At the r²SCAN+D3(BJ)-ATM level, monoclinic SnHfGe₂O₇ (space group C2, #5) shows a m_e* of 1.48 m₀.
Experimentally, CdSe (P63mc) has a volume of 28.05 Å³/atom (diffraction). At the HSE06 hybrid DFT level, trigonal cadmium(II) selenide (space group P3₁21, #152) (remark: doubtful) shows a volume of 25.7 Å^3/atom.